{"formula": "Zr2TiN3", "sg": "I4/mmm, tetragonal", "xc": "r²SCAN", "total magnetic moment per atom [Bohr magnetons per atom]": 0.00}
{"formula": "Ba8Zr3TiSe4S12", "sg": "Cmmm, orthorhombic", "xc": "HSE06", "calculated fundamental gap including spin–orbit effects [eV]": 0.98}
{"formula": "Tl3Hf2Zr4N4", "sg": "P-6m2, hexagonal", "xc": "r²SCAN", "G-modulus [GPa]": 75, "elastic modulus [GPa]": 192}
{"formula": "Cu6TaO8Cl", "sg": "Fm-3m, cubic", "xc": "r2SCAN+U+rVV10", "theoretical density [g/cm^3]": 6.40, "energy above the lowest-energy combination of other phases [meV per atom]": 12}
{"formula": "Sc6Rh8Pb3", "sg": "P-3m1, trigonal", "case": "(0001)-oriented surface", "xc": "r²SCAN", "remark": "on (0001), O next to Pb, H to Rh and Sc", "DFT-r2SCAN energy of side-by-side H2O dissociation products [eV]": 0.53}
{"formula": "In2MoO6", "sg": "P4_2/mnm, tetragonal", "xc": "G0W0 with spin-orbit coupling", "calculated E_gap [eV]": 2.40}
{"formula": "CaBiO2Cl", "sg": "I4mm, tetragonal", "case": "(1 0 5)-oriented surface", "xc": "r2SCAN+rVV10", "surface energy σ [J m-2]": 0.62}
{"formula": "Pt8AlGe6As", "sg": "Pm, monoclinic", "xc": "OFR2", "theoretical density [g/cm^3]": 13.43, "density of states at the Fermi energy [per eV per atom]": 0.23}
{"formula": "Sr3VO4(AsO4)", "sg": "R3, rhombohedral", "case": "(10-11)-oriented surface", "xc": "r²SCAN", "remark": "a learned potential puts a cut that couldn't be used 0.07 J/m² lower", "semilocal electron affinity χ = E_vac − E_C [eV]": 0.91, "ionization energy (IE) calculated with a semilocal XC functional [eV]": 5.26}
{"formula": "NiZr8As4Te8", "sg": "R-3m, rhombohedral", "case": "compare: mixture", "xc": "LDA against the same mixture relaxed again", "E(compound) − E(competing-phase mixture) in DFT-LDA [meV per atom]": 22}
{"formula": "MgThN2", "sg": "R-3m, rhombohedral", "xc": "r2SCAN+rVV10", "calculated E_gap [eV]": 1.83}
{"formula": "Ti8Co15Si8", "sg": "F-43m, cubic", "xc": "r²SCAN", "formation energy from the elements [eV per atom]": -0.68}
{"formula": "MnInPO4", "sg": "Pna2_1, orthorhombic", "xc": "r2SCAN+U", "theoretical density [g/cm^3]": 4.07, "energy above the lowest-energy combination of other phases [meV per atom]": 55}
{"formula": "CdIn10SnTe12Se6", "sg": "P1, triclinic", "xc": "r2SCAN+rVV10", "calculated E_gap [eV]": 0.96}
{"formula": "Mg2S2Cl3", "sg": "P-1, triclinic", "xc": "HSE06", "calculated direct band gap [eV]": 3.31}
{"formula": "Co3NiPd2", "sg": "Pm, monoclinic", "xc": "r²SCAN", "calculated E_gap [eV]": 0.00}
{"formula": "La2Mo3S12", "sg": "P-421m", "xc": "r²SCAN", "total magnetic moment per atom [Bohr magnetons per atom]": 0.00}
{"formula": "MgNiPdIn", "sg": "F-43m, cubic", "case": "(1 1 0)-oriented surface, no spin", "xc": "r²SCAN", "surface energy σ [J m-2]": 1.16}
{"formula": "palmierite-type Sr3V2O8", "xc": "a fit to the RPA's screening (on r2SCAN's bands)", "range-separation parameter [Å⁻¹]": 1.41}
{"formula": "KBiS2", "sg": "R-3m, rhombohedral", "xc": "the study of doping limits (r2SCAN+rVV10, against HSE06's band edges)", "lowest Fermi level attainable by p-type doping, referenced to the VBM [eV]": 0.60, "n-type doping limit (E_CBM − E_F) [eV]": 0.12}
{"formula": "Li2Mg2Hg3Al2S9", "sg": "Cm, monoclinic", "xc": "r2SCAN+rVV10", "G-modulus [GPa]": 18, "elastic modulus [GPa]": 49}
{"formula": "LuSiO3", "sg": "P4_12_12, tetragonal", "xc": "r²SCAN", "formation energy from the elements [eV per atom]": -3.24}
{"formula": "TaTe2", "sg": "R3m, rhombohedral", "experimental value": "TaTe2 (C2/m): volume = 26.32 Å³/atom (diffraction)", "xc": "r2SCAN+rVV10", "atomic volume [A^3/atom]": 27.6}
{"formula": "AgAlF6", "sg": "C2/m, monoclinic", "xc": "HSE06", "calculated direct band gap [eV]": 3.55}